Relaxed structures from a DFT study of Na on Mo's site in MoTe2 (P63/mmc)

They can include metastable forms and reference structures, such as a clean host or a free molecule. Learned potentials proposed many of the starting structures, and made any amorphous part.

A periodic cell (Mo37NaTe76, net moment 1 μB), relaxed in r2SCAN+rVV10:
114
Lattice="-12.3977 -9.2029 0 -14.1688 6.1353 0 -7.0844 0 -14.1809" pbc="T T T"
Te -19.455 -4.919 -12.511
Te -28.279 -2.116 -12.474
Te -10.735 -2.146 -12.466
Te -21.267 -1.998 -12.451
Te -17.719 -1.978 -12.466
Te -9.081 0.843 -12.52
Te -12.49 0.957 -12.463
Te -17.654 4.032 -12.478
Te -17.594 -8.267 -12.415
Te -22.977 -5.175 -12.393
Te -15.986 -5.151 -12.406
Te -26.54 -5.149 -12.424
Te -24.778 -2.084 -12.437
Te -14.217 -2.097 -12.43
Te -26.599 0.96 -12.437
Te -23.045 1.017 -12.44
Te -19.506 1.039 -12.433
Te -15.968 1.006 -12.433
Te -21.281 4.122 -12.391
Na -19.669 -7.103 -10.655
Mo -15.798 -7.242 -10.629
Mo -28.329 -4.133 -10.633
Mo -24.769 -4.119 -10.632
Mo -14.19 -4.143 -10.634
Mo -21.245 -3.988 -10.629
Mo -17.706 -3.961 -10.64
Mo -26.555 -1.083 -10.636
Mo -12.452 -1.075 -10.634
Mo -9.036 -1.132 -10.637
Mo -23.037 -1.014 -10.635
Mo -19.487 -1 -10.632
Mo -15.967 -1.028 -10.631
Mo -10.767 1.935 -10.636
Mo -24.84 1.987 -10.635
Mo -21.277 2.039 -10.635
Mo -17.727 2.041 -10.63
Mo -14.201 2.003 -10.631
Mo -19.353 5.023 -10.639
Te -17.606 -8.251 -8.875
Te -22.98 -5.177 -8.87
Te -15.986 -5.147 -8.862
Te -21.283 4.125 -8.883
Te -12.427 -5.177 -8.833
Te -19.464 -4.927 -8.762
Te -28.269 -2.115 -8.792
Te -24.776 -2.08 -8.833
Te -14.215 -2.099 -8.836
Te -10.731 -2.144 -8.806
Te -21.27 -1.994 -8.814
Te -17.722 -1.988 -8.802
Te -9.064 0.853 -8.765
Te -23.044 1.017 -8.829
Te -19.509 1.04 -8.831
Te -15.967 1.005 -8.828
Te -12.483 0.956 -8.805
Te -17.659 4.038 -8.787
Te -14.142 4.055 -8.839
Te -19.48 -7.156 -5.353
Te -15.931 -7.159 -5.339
Te -12.393 -7.157 -5.321
Te -24.79 -4.087 -5.333
Te -21.255 -4.085 -5.342
Te -17.698 -4.083 -5.343
Te -14.158 -4.091 -5.332
Te -10.626 -4.096 -5.328
Te -23.026 -1.024 -5.33
Te -19.48 -1.021 -5.337
Te -15.933 -1.02 -5.334
Te -12.395 -1.024 -5.333
Te -8.856 -1.03 -5.344
Te -5.309 -1.021 -5.344
Te -21.254 2.046 -5.34
Te -17.708 2.043 -5.335
Te -14.167 2.05 -5.335
Te -10.631 2.048 -5.343
Te -15.933 5.114 -5.33
Mo -19.476 -5.109 -3.554
Mo -8.855 1.022 -3.555
Mo -14.169 -8.182 -3.53
Mo -23.021 -5.111 -3.538
Mo -15.934 -5.11 -3.543
Mo -12.394 -5.111 -3.525
Mo -8.85 -5.113 -3.536
Mo -24.792 -2.047 -3.528
Mo -21.251 -2.043 -3.538
Mo -17.707 -2.043 -3.54
Mo -14.166 -2.045 -3.537
Mo -10.622 -2.045 -3.539
Mo -7.082 -2.045 -3.544
Mo -19.483 1.025 -3.541
Mo -15.936 1.026 -3.538
Mo -12.398 1.025 -3.54
Mo -5.313 1.025 -3.549
Mo -17.709 4.09 -3.542
Mo -14.162 4.091 -3.536
Te -5.312 -1.019 -1.75
Te -7.085 2.048 -1.758
Te -15.946 -7.154 -1.744
Te -12.396 -7.16 -1.728
Te -24.787 -4.092 -1.732
Te -21.242 -4.093 -1.749
Te -17.706 -4.092 -1.747
Te -14.17 -4.088 -1.736
Te -10.615 -4.085 -1.735
Te -7.081 -4.088 -1.741
Te -23.019 -1.024 -1.735
Te -19.477 -1.02 -1.745
Te -15.938 -1.02 -1.742
Te -12.394 -1.02 -1.742
Te -8.849 -1.018 -1.75
Te -17.711 2.045 -1.746
Te -14.166 2.048 -1.738
Te -10.62 2.041 -1.75
Te -15.94 5.105 -1.738

A periodic cell (Mo17NaTe36, charge +1), relaxed in HSE06:
54
Lattice="10.6266 0 0 5.3133 9.2029 0 0 0 14.1809" pbc="T T T"
Te 8.932 7.207 1.595
Te 1.964 0.739 1.729
Te 5.37 0.998 1.719
Te 10.477 4.409 1.727
Te 12.394 7.221 1.721
Te 8.894 1.042 1.787
Te 3.426 4.027 1.848
Te 7.053 4.089 1.778
Te 5.295 7.126 1.775
Mo 3.619 1.869 3.545
Na 10.912 2.224 3.534
Mo 5.287 5.095 3.546
Mo 12.279 5.272 3.547
Mo 8.682 5.354 3.547
Mo 7.203 7.909 3.544
Mo 14.144 8.139 3.542
Mo 10.635 8.191 3.545
Mo 7.042 2.042 3.551
Te 3.427 4.027 5.244
Te 8.899 1.046 5.298
Te 7.053 4.091 5.316
Te 5.295 7.128 5.314
Te 1.959 0.741 5.351
Te 5.365 0.993 5.374
Te 10.479 4.398 5.366
Te 12.398 7.221 5.37
Te 8.932 7.203 5.494
Te 3.535 2.038 8.857
Te 7.083 2.045 8.86
Te 10.625 2.044 8.856
Te 5.298 5.103 8.857
Te 8.842 5.11 8.864
Te 12.39 5.11 8.857
Te 7.076 8.172 8.864
Te 10.629 8.182 8.867
Te 14.167 8.18 8.858
Mo 1.769 1.021 10.63
Mo 5.314 1.03 10.629
Mo 8.861 1.027 10.63
Mo 3.534 4.086 10.63
Mo 7.074 4.091 10.63
Mo 10.623 4.093 10.629
Mo 5.308 7.15 10.628
Mo 8.855 7.16 10.629
Mo 12.404 7.157 10.63
Te 3.536 2.038 12.402
Te 7.083 2.044 12.4
Te 10.625 2.045 12.403
Te 5.298 5.104 12.402
Te 8.843 5.111 12.394
Te 12.389 5.11 12.402
Te 7.075 8.17 12.395
Te 10.629 8.181 12.392
Te 14.168 8.178 12.399

A periodic cell (Mo17NaTe36, net moment 1 μB), relaxed in HSE06 with forces of up to 0.14 eV/Å left:
54
Lattice="10.6266 0 0 5.3133 9.2029 0 0 0 14.1809" pbc="T T T"
Te 8.924 7.195 1.615
Te 1.952 0.774 1.721
Te 5.352 0.981 1.693
Te 10.494 4.375 1.702
Te 12.377 7.209 1.706
Te 8.892 1.051 1.819
Te 3.44 4.038 1.846
Te 7.062 4.083 1.787
Te 5.305 7.144 1.788
Mo 3.647 1.888 3.541
Mo 7 2.015 3.545
Na 10.941 2.243 3.541
Mo 5.289 5.098 3.542
Mo 8.708 5.34 3.541
Mo 12.298 5.27 3.544
Mo 7.216 7.955 3.542
Mo 14.102 8.129 3.539
Mo 10.627 8.186 3.542
Te 3.441 4.036 5.238
Te 8.891 1.053 5.264
Te 7.063 4.085 5.298
Te 5.304 7.144 5.295
Te 1.953 0.771 5.362
Te 5.347 0.979 5.391
Te 10.496 4.371 5.384
Te 12.382 7.211 5.378
Te 8.928 7.188 5.469
Te 3.536 2.039 8.859
Te 7.082 2.043 8.862
Te 10.626 2.045 8.859
Te 5.298 5.104 8.857
Te 8.841 5.108 8.865
Te 12.391 5.109 8.858
Te 7.074 8.17 8.864
Te 10.625 8.181 8.867
Te 14.167 8.181 8.86
Mo 1.77 1.02 10.632
Mo 5.314 1.028 10.633
Mo 8.861 1.028 10.632
Mo 3.536 4.088 10.632
Mo 7.073 4.092 10.633
Mo 10.623 4.093 10.632
Mo 5.308 7.15 10.632
Mo 8.853 7.157 10.632
Mo 12.402 7.157 10.631
Te 3.535 2.039 12.405
Te 7.084 2.043 12.404
Te 10.626 2.044 12.405
Te 5.298 5.104 12.408
Te 8.841 5.108 12.4
Te 12.391 5.109 12.405
Te 7.074 8.169 12.399
Te 10.626 8.177 12.396
Te 14.166 8.179 12.402

A periodic cell (Mo17NaTe36, charge -1, net moment 4 μB), relaxed in HSE06 with forces of up to 0.10 eV/Å left:
54
Lattice="10.6266 0 0 5.3133 9.2029 0 0 0 14.1809" pbc="T T T"
Te 1.91 0.896 1.691
Te 5.328 0.989 1.699
Te 10.593 4.297 1.681
Te 8.893 7.188 1.725
Te 12.378 7.199 1.701
Te 8.778 0.971 1.762
Te 3.482 4.059 1.831
Te 7.096 4.088 1.798
Te 5.313 7.161 1.797
Mo 3.629 1.933 3.543
Mo 6.994 2.001 3.539
Na 10.753 2.141 3.545
Mo 5.3 5.102 3.542
Mo 8.848 5.223 3.541
Mo 12.346 5.251 3.541
Mo 7.167 8.114 3.543
Mo 14.09 8.115 3.544
Mo 10.654 8.201 3.542
Te 8.777 0.971 5.323
Te 3.482 4.058 5.254
Te 7.097 4.086 5.283
Te 5.315 7.161 5.29
Te 1.915 0.894 5.394
Te 5.334 0.988 5.384
Te 10.593 4.295 5.405
Te 8.895 7.184 5.358
Te 12.376 7.194 5.383
Te 3.541 2.043 8.859
Te 7.083 2.044 8.86
Te 10.626 2.045 8.861
Te 5.308 5.109 8.856
Te 8.848 5.112 8.858
Te 12.396 5.112 8.857
Te 7.08 8.175 8.859
Te 10.622 8.178 8.862
Te 14.168 8.181 8.859
Mo 1.776 1.022 10.632
Mo 5.315 1.027 10.633
Mo 8.859 1.026 10.632
Mo 3.543 4.092 10.632
Mo 7.082 4.093 10.632
Mo 10.627 4.098 10.631
Mo 5.314 7.156 10.632
Mo 8.853 7.157 10.632
Mo 12.402 7.159 10.631
Te 3.54 2.043 12.407
Te 7.085 2.043 12.405
Te 10.626 2.046 12.403
Te 5.308 5.108 12.407
Te 8.849 5.111 12.405
Te 12.396 5.112 12.404
Te 7.08 8.174 12.405
Te 10.623 8.176 12.401
Te 14.168 8.179 12.403

A periodic cell (Mo17NaTe36, charge -2, net moment 3 μB), relaxed in HSE06:
54
Lattice="10.6266 0 0 5.3133 9.2029 0 0 0 14.1809" pbc="T T T"
Te 1.923 0.908 1.693
Te 5.344 0.977 1.664
Te 10.593 4.296 1.677
Te 8.892 7.192 1.715
Te 12.374 7.2 1.685
Te 8.779 0.967 1.776
Te 7.1 4.078 1.808
Te 5.313 7.164 1.796
Te 3.465 4.047 1.862
Mo 3.675 1.882 3.54
Mo 6.963 1.987 3.547
Na 10.757 2.155 3.539
Mo 5.311 5.113 3.542
Mo 8.834 5.258 3.542
Mo 12.324 5.297 3.543
Mo 7.18 8.105 3.542
Mo 14.082 8.11 3.538
Mo 10.66 8.203 3.542
Te 3.465 4.046 5.221
Te 8.775 0.97 5.304
Te 7.1 4.082 5.28
Te 5.311 7.166 5.285
Te 1.915 0.907 5.388
Te 5.333 0.973 5.423
Te 10.597 4.295 5.409
Te 8.893 7.188 5.369
Te 12.379 7.201 5.397
Te 3.541 2.044 8.856
Te 7.083 2.044 8.858
Te 10.627 2.046 8.862
Te 5.306 5.109 8.856
Te 8.849 5.111 8.854
Te 12.396 5.111 8.852
Te 7.079 8.175 8.854
Te 10.622 8.179 8.864
Te 14.168 8.181 8.856
Mo 1.78 1.019 10.632
Mo 5.315 1.03 10.634
Mo 8.857 1.024 10.632
Mo 3.54 4.09 10.633
Mo 7.085 4.092 10.632
Mo 10.627 4.103 10.633
Mo 5.313 7.159 10.632
Mo 8.848 7.154 10.632
Mo 12.405 7.156 10.631
Te 3.54 2.043 12.412
Te 7.086 2.043 12.408
Te 10.627 2.045 12.403
Te 5.308 5.108 12.409
Te 8.847 5.111 12.41
Te 12.397 5.111 12.41
Te 7.08 8.174 12.409
Te 10.623 8.174 12.4
Te 14.167 8.179 12.407

A periodic cell (Mo17NaTe36, charge -3, net moment 2 μB), relaxed in HSE06:
54
Lattice="10.6266 0 0 5.3133 9.2029 0 0 0 14.1809" pbc="T T T"
Te 1.917 0.932 1.685
Te 5.337 0.985 1.678
Te 8.755 0.961 1.718
Te 10.61 4.27 1.684
Te 8.89 7.185 1.715
Te 12.382 7.198 1.696
Te 7.106 4.076 1.809
Te 5.311 7.185 1.808
Te 3.473 4.048 1.864
Mo 3.676 1.883 3.544
Mo 6.968 1.975 3.541
Na 10.681 2.089 3.54
Mo 5.317 5.122 3.542
Mo 8.844 5.252 3.542
Mo 12.326 5.294 3.541
Mo 7.192 8.121 3.542
Mo 14.07 8.128 3.544
Mo 10.656 8.198 3.542
Te 3.472 4.049 5.22
Te 7.106 4.075 5.272
Te 5.312 7.185 5.278
Te 1.916 0.933 5.394
Te 5.342 0.983 5.407
Te 8.757 0.961 5.367
Te 10.61 4.268 5.401
Te 8.891 7.183 5.369
Te 12.382 7.194 5.388
Te 8.852 5.112 8.848
Te 12.397 5.112 8.847
Te 7.082 8.178 8.848
Te 14.167 8.184 8.846
Te 3.543 2.045 8.85
Te 7.084 2.043 8.852
Te 10.627 2.045 8.865
Te 5.309 5.112 8.861
Te 10.623 8.181 8.866
Mo 1.788 1.016 10.632
Mo 5.316 1.037 10.635
Mo 8.848 1.019 10.632
Mo 3.537 4.088 10.632
Mo 7.092 4.089 10.632
Mo 10.628 4.111 10.633
Mo 5.314 7.169 10.632
Mo 8.845 7.153 10.632
Mo 12.411 7.155 10.63
Te 3.54 2.043 12.418
Te 7.087 2.042 12.417
Te 10.627 2.045 12.399
Te 5.311 5.11 12.404
Te 8.851 5.112 12.415
Te 12.399 5.112 12.414
Te 7.083 8.177 12.416
Te 10.625 8.175 12.398
Te 14.167 8.181 12.413

A periodic cell (Mo17NaTe36, charge -4, net moment 1 μB), relaxed in HSE06 with forces of up to 0.13 eV/Å left:
54
Lattice="10.6266 0 0 5.3133 9.2029 0 0 0 14.1809" pbc="T T T"
Te 1.902 0.93 1.688
Te 5.333 0.986 1.673
Te 8.772 0.973 1.703
Te 10.614 4.266 1.685
Te 8.894 7.19 1.703
Te 12.379 7.208 1.683
Te 7.115 4.078 1.82
Te 5.317 7.182 1.818
Te 3.465 4.045 1.867
Mo 3.671 1.882 3.544
Mo 6.954 1.954 3.538
Na 10.688 2.094 3.54
Mo 5.308 5.108 3.542
Mo 8.864 5.268 3.541
Mo 12.321 5.304 3.54
Mo 7.208 8.108 3.543
Mo 14.042 8.111 3.547
Mo 10.655 8.208 3.542
Te 3.464 4.047 5.218
Te 7.117 4.076 5.258
Te 5.318 7.18 5.272
Te 1.904 0.931 5.394
Te 5.341 0.985 5.409
Te 8.774 0.973 5.38
Te 10.612 4.263 5.4
Te 8.896 7.187 5.381
Te 12.375 7.2 5.403
Te 3.542 2.044 8.848
Te 7.085 2.042 8.849
Te 8.85 5.113 8.845
Te 12.396 5.112 8.844
Te 7.08 8.176 8.844
Te 14.169 8.187 8.841
Te 10.628 2.047 8.867
Te 5.31 5.112 8.858
Te 10.621 8.181 8.867
Mo 1.791 1.011 10.631
Mo 5.316 1.038 10.637
Mo 8.847 1.018 10.632
Mo 3.536 4.088 10.632
Mo 7.093 4.088 10.632
Mo 10.626 4.117 10.634
Mo 5.314 7.168 10.632
Mo 8.84 7.151 10.632
Mo 12.413 7.155 10.628
Te 3.539 2.043 12.421
Te 7.09 2.041 12.423
Te 10.629 2.046 12.398
Te 5.311 5.11 12.406
Te 8.848 5.112 12.419
Te 12.399 5.114 12.416
Te 7.081 8.177 12.42
Te 10.625 8.174 12.398
Te 14.167 8.182 12.416

A periodic cell (Mo17NaTe36, charge -5), relaxed in HSE06:
54
Lattice="10.6266 0 0 5.3133 9.2029 0 0 0 14.1809" pbc="T T T"
Te 1.897 0.95 1.699
Te 5.345 1.001 1.691
Te 8.758 0.966 1.711
Te 10.632 4.26 1.698
Te 12.405 7.21 1.706
Te 7.119 4.091 1.808
Te 5.331 7.169 1.804
Te 8.894 7.191 1.758
Te 3.493 4.058 1.858
Mo 3.676 1.91 3.547
Mo 6.968 2.002 3.541
Na 10.659 2.077 3.549
Mo 5.329 5.118 3.544
Mo 8.879 5.226 3.545
Mo 12.351 5.292 3.542
Mo 7.164 8.138 3.545
Mo 14.106 8.095 3.55
Mo 10.677 8.219 3.545
Te 3.491 4.061 5.23
Te 7.121 4.088 5.272
Te 5.333 7.165 5.296
Te 8.894 7.192 5.331
Te 1.904 0.948 5.39
Te 5.351 1 5.397
Te 8.757 0.962 5.381
Te 10.629 4.253 5.392
Te 12.402 7.202 5.385
Te 7.1 2.05 8.844
Te 3.554 2.054 8.841
Te 8.862 5.124 8.836
Te 12.412 5.118 8.838
Te 7.095 8.177 8.833
Te 14.181 8.191 8.834
Te 10.643 2.058 8.889
Te 5.326 5.122 8.866
Te 10.636 8.188 8.884
Mo 1.827 1.003 10.632
Mo 8.842 1.015 10.634
Mo 5.325 1.068 10.638
Mo 3.54 4.09 10.635
Mo 7.118 4.09 10.634
Mo 10.636 4.155 10.638
Mo 8.836 7.146 10.635
Mo 12.442 7.145 10.632
Mo 5.328 7.188 10.635
Te 7.103 2.05 12.434
Te 3.552 2.052 12.431
Te 10.643 2.055 12.38
Te 5.328 5.119 12.403
Te 8.856 5.124 12.436
Te 12.415 5.12 12.429
Te 7.098 8.182 12.432
Te 10.639 8.183 12.386
Te 14.18 8.191 12.426

A periodic cell (Mo17NaTe36, charge -5, net moment 2 μB), relaxed in HSE06 with forces of up to 0.21 eV/Å left:
54
Lattice="10.6266 0 0 5.3133 9.2029 0 0 0 14.1809" pbc="T T T"
Te 1.921 0.942 1.7
Te 5.34 0.987 1.674
Te 8.764 0.966 1.702
Te 10.633 4.26 1.706
Te 8.907 7.193 1.692
Te 12.379 7.208 1.675
Te 7.127 4.077 1.834
Te 5.325 7.198 1.834
Te 3.486 4.058 1.856
Mo 3.697 1.903 3.546
Mo 6.955 1.938 3.543
Na 10.66 2.064 3.543
Mo 5.313 5.112 3.544
Mo 8.887 5.292 3.543
Mo 12.352 5.32 3.543
Mo 7.252 8.118 3.546
Mo 14.018 8.117 3.547
Mo 10.661 8.204 3.544
Te 3.485 4.06 5.233
Te 7.128 4.077 5.251
Te 5.325 7.197 5.259
Te 1.919 0.943 5.386
Te 5.344 0.985 5.415
Te 8.766 0.965 5.387
Te 10.634 4.259 5.382
Te 8.91 7.189 5.397
Te 12.377 7.204 5.413
Te 7.13 2.062 8.829
Te 8.861 5.079 8.809
Te 3.556 2.063 8.864
Te 10.631 2.064 8.852
Te 5.333 5.118 8.861
Te 12.4 5.118 8.859
Te 7.102 8.19 8.879
Te 10.607 8.206 8.913
Te 14.181 8.19 8.852
Mo 8.871 1.038 10.636
Mo 1.758 1.072 10.634
Mo 5.396 1.122 10.639
Mo 3.557 4.115 10.635
Mo 7.128 4.086 10.635
Mo 10.61 4.11 10.637
Mo 8.844 7.035 10.636
Mo 5.314 7.161 10.634
Mo 12.427 7.158 10.632
Te 3.554 2.063 12.41
Te 7.134 2.061 12.448
Te 10.632 2.063 12.419
Te 5.333 5.117 12.409
Te 12.402 5.12 12.408
Te 7.103 8.19 12.391
Te 10.61 8.199 12.358
Te 14.18 8.186 12.413
Te 8.861 5.079 12.463

A periodic cell (Mo17NaTe36, charge -1, net moment 2 μB), relaxed in HSE06:
54
Lattice="10.6266 0 0 5.3133 9.2029 0 0 0 14.1809" pbc="T T T"
Te 1.927 0.878 1.69
Te 5.328 0.988 1.688
Te 10.58 4.322 1.672
Te 8.903 7.187 1.701
Te 12.37 7.194 1.698
Te 8.785 0.97 1.774
Te 3.468 4.063 1.829
Te 7.097 4.085 1.793
Te 5.316 7.162 1.805
Mo 3.64 1.928 3.541
Mo 6.982 2 3.543
Na 10.8 2.171 3.54
Mo 5.301 5.09 3.542
Mo 8.822 5.253 3.543
Mo 12.342 5.256 3.541
Mo 7.21 8.089 3.541
Mo 14.074 8.111 3.542
Mo 10.644 8.191 3.542
Te 8.786 0.97 5.307
Te 3.468 4.062 5.254
Te 7.096 4.085 5.292
Te 5.317 7.163 5.279
Te 1.926 0.878 5.393
Te 5.326 0.986 5.396
Te 10.58 4.318 5.413
Te 8.903 7.186 5.383
Te 12.37 7.19 5.385
Te 3.54 2.043 8.859
Te 7.083 2.043 8.86
Te 10.627 2.045 8.86
Te 5.306 5.109 8.857
Te 8.846 5.111 8.86
Te 12.396 5.112 8.856
Te 7.078 8.174 8.859
Te 10.623 8.179 8.866
Te 14.167 8.181 8.858
Mo 1.776 1.021 10.633
Mo 5.314 1.028 10.633
Mo 8.858 1.025 10.632
Mo 3.541 4.09 10.633
Mo 7.08 4.09 10.632
Mo 10.626 4.098 10.632
Mo 5.311 7.156 10.632
Mo 8.85 7.156 10.632
Mo 12.402 7.157 10.631
Te 3.54 2.043 12.408
Te 7.085 2.042 12.406
Te 10.627 2.045 12.404
Te 5.307 5.108 12.408
Te 8.846 5.11 12.404
Te 12.396 5.111 12.405
Te 7.079 8.173 12.406
Te 10.624 8.176 12.399
Te 14.167 8.179 12.405

A periodic cell (Mo17NaTe36, charge +1, net moment 2 μB), relaxed in HSE06:
54
Lattice="10.6266 0 0 5.3133 9.2029 0 0 0 14.1809" pbc="T T T"
Te 8.948 7.211 1.586
Te 1.98 0.749 1.74
Te 5.348 0.977 1.671
Te 10.49 4.413 1.724
Te 12.368 7.206 1.682
Te 7.063 4.087 1.785
Te 5.303 7.139 1.784
Te 8.866 1.025 1.859
Te 3.442 4.039 1.857
Mo 3.664 1.879 3.546
Mo 6.964 2.019 3.546
Na 10.948 2.248 3.533
Mo 5.302 5.104 3.544
Mo 12.301 5.296 3.55
Mo 8.685 5.375 3.543
Mo 7.228 7.906 3.541
Mo 14.088 8.088 3.541
Mo 10.63 8.191 3.542
Te 8.87 1.034 5.227
Te 3.446 4.039 5.237
Te 1.971 0.751 5.337
Te 7.066 4.086 5.302
Te 5.302 7.142 5.3
Te 5.347 0.974 5.415
Te 10.489 4.407 5.356
Te 12.374 7.218 5.406
Te 8.948 7.211 5.5
Te 3.535 2.04 8.861
Te 7.083 2.044 8.863
Te 10.623 2.043 8.856
Te 5.298 5.104 8.855
Te 8.839 5.109 8.869
Te 12.39 5.109 8.859
Te 7.072 8.17 8.867
Te 10.626 8.183 8.87
Te 14.169 8.181 8.86
Mo 1.766 1.024 10.632
Mo 5.315 1.03 10.633
Mo 8.863 1.028 10.631
Mo 3.538 4.089 10.631
Mo 7.07 4.093 10.632
Mo 10.624 4.088 10.63
Mo 5.307 7.146 10.631
Mo 8.855 7.159 10.631
Mo 12.404 7.158 10.63
Te 3.534 2.04 12.402
Te 7.086 2.044 12.403
Te 10.623 2.043 12.407
Te 5.297 5.103 12.408
Te 8.841 5.107 12.395
Te 12.391 5.108 12.401
Te 7.072 8.168 12.394
Te 10.628 8.178 12.393
Te 14.167 8.179 12.4

A periodic cell (Mo17NaTe36, charge +1), relaxed in HSE06 with forces of up to 0.11 eV/Å left:
54
Lattice="10.6266 0 0 5.3133 9.2029 0 0 0 14.1809" pbc="T T T"
Te 8.919 7.202 1.623
Te 1.942 0.78 1.719
Te 5.357 0.994 1.704
Te 10.506 4.377 1.707
Te 12.385 7.213 1.709
Te 8.863 1.022 1.774
Te 3.445 4.035 1.836
Te 7.068 4.096 1.779
Te 5.306 7.131 1.776
Mo 3.622 1.886 3.541
Mo 7.025 2.026 3.544
Na 10.888 2.221 3.539
Mo 5.288 5.094 3.542
Mo 8.733 5.328 3.544
Mo 12.3 5.26 3.544
Mo 7.203 7.966 3.541
Mo 14.124 8.13 3.54
Mo 10.637 8.195 3.543
Te 3.447 4.032 5.249
Te 8.864 1.022 5.309
Te 7.067 4.095 5.308
Te 5.306 7.132 5.307
Te 1.942 0.782 5.364
Te 5.354 0.992 5.381
Te 10.506 4.372 5.379
Te 12.387 7.214 5.377
Te 8.917 7.203 5.461
Te 3.536 2.039 8.86
Te 7.083 2.044 8.862
Te 10.625 2.044 8.858
Te 5.301 5.104 8.857
Te 8.843 5.111 8.867
Te 12.392 5.11 8.861
Te 7.076 8.172 8.866
Te 10.628 8.181 8.868
Te 14.168 8.179 8.861
Mo 1.768 1.022 10.632
Mo 5.314 1.029 10.632
Mo 8.861 1.027 10.632
Mo 3.538 4.088 10.632
Mo 7.074 4.091 10.632
Mo 10.624 4.091 10.632
Mo 5.308 7.15 10.632
Mo 8.855 7.16 10.632
Mo 12.403 7.157 10.632
Te 3.537 2.039 12.404
Te 7.083 2.043 12.403
Te 10.625 2.044 12.406
Te 5.3 5.105 12.407
Te 8.844 5.111 12.396
Te 12.392 5.11 12.403
Te 7.076 8.171 12.398
Te 10.628 8.18 12.396
Te 14.167 8.178 12.402

A periodic cell (Mo17NaTe36, net moment 3 μB), relaxed in HSE06 with forces of up to 0.11 eV/Å left:
54
Lattice="10.6266 0 0 5.3133 9.2029 0 0 0 14.1809" pbc="T T T"
Te 1.949 0.867 1.723
Te 5.326 0.98 1.675
Te 10.577 4.347 1.709
Te 8.923 7.195 1.659
Te 12.366 7.194 1.686
Te 8.748 0.958 1.769
Te 3.483 4.067 1.826
Te 7.092 4.086 1.791
Te 5.319 7.164 1.801
Mo 3.658 1.931 3.541
Mo 6.957 1.999 3.543
Na 10.758 2.137 3.54
Mo 5.308 5.1 3.542
Mo 8.796 5.289 3.542
Mo 12.355 5.26 3.543
Mo 7.226 8.057 3.541
Mo 14.076 8.097 3.542
Mo 10.638 8.184 3.542
Te 8.749 0.96 5.312
Te 3.483 4.066 5.258
Te 7.093 4.085 5.293
Te 5.32 7.163 5.284
Te 1.948 0.867 5.362
Te 5.323 0.978 5.409
Te 10.578 4.341 5.374
Te 8.924 7.193 5.424
Te 12.368 7.192 5.398
Te 3.539 2.044 8.862
Te 7.084 2.045 8.861
Te 10.626 2.044 8.858
Te 5.306 5.109 8.856
Te 8.847 5.111 8.865
Te 12.396 5.111 8.86
Te 7.079 8.176 8.863
Te 10.626 8.182 8.867
Te 14.169 8.181 8.859
Mo 1.772 1.024 10.633
Mo 5.316 1.029 10.633
Mo 8.86 1.026 10.632
Mo 3.543 4.092 10.632
Mo 7.078 4.093 10.633
Mo 10.627 4.092 10.631
Mo 5.312 7.154 10.631
Mo 8.855 7.16 10.632
Mo 12.404 7.159 10.631
Te 3.538 2.043 12.404
Te 7.085 2.045 12.405
Te 10.625 2.044 12.407
Te 5.307 5.109 12.408
Te 8.848 5.11 12.4
Te 12.396 5.11 12.403
Te 7.079 8.174 12.401
Te 10.627 8.178 12.397
Te 14.169 8.179 12.403

A periodic cell (Mo17NaTe36, charge +1), relaxed in DD-RSH-CAM with forces of up to 0.13 eV/Å left:
54
Lattice="10.6266 0 0 5.3133 9.2029 0 0 0 14.1809" pbc="T T T"
Te 8.933 7.208 1.6
Te 1.954 0.741 1.724
Te 5.373 1.003 1.72
Te 10.472 4.404 1.72
Te 12.401 7.221 1.724
Te 8.897 1.043 1.779
Te 3.429 4.029 1.849
Te 7.05 4.095 1.768
Te 5.298 7.123 1.764
Mo 3.613 1.872 3.545
Na 10.907 2.221 3.531
Mo 5.291 5.098 3.549
Mo 12.277 5.262 3.547
Mo 7.192 7.913 3.545
Mo 14.158 8.142 3.543
Mo 10.639 8.193 3.546
Mo 7.05 2.053 3.553
Mo 8.678 5.341 3.55
Te 3.428 4.027 5.245
Te 8.903 1.05 5.305
Te 7.051 4.095 5.332
Te 5.299 7.126 5.328
Te 1.95 0.743 5.353
Te 5.367 0.998 5.373
Te 10.475 4.386 5.375
Te 12.403 7.216 5.369
Te 8.933 7.203 5.492
Te 3.535 2.037 8.85
Te 7.082 2.046 8.855
Te 10.624 2.043 8.851
Te 5.299 5.103 8.851
Te 8.843 5.11 8.856
Te 12.39 5.109 8.851
Te 7.076 8.172 8.857
Te 10.63 8.183 8.862
Te 14.167 8.178 8.853
Mo 1.768 1.02 10.629
Mo 5.314 1.032 10.627
Mo 8.861 1.027 10.63
Mo 3.536 4.087 10.628
Mo 7.075 4.093 10.629
Mo 10.622 4.092 10.627
Mo 5.309 7.15 10.627
Mo 8.854 7.159 10.628
Mo 12.405 7.155 10.63
Te 3.535 2.038 12.405
Te 7.081 2.045 12.405
Te 10.624 2.044 12.407
Te 5.298 5.105 12.406
Te 8.844 5.111 12.399
Te 12.388 5.109 12.407
Te 7.076 8.171 12.4
Te 10.63 8.181 12.395
Te 14.169 8.176 12.403
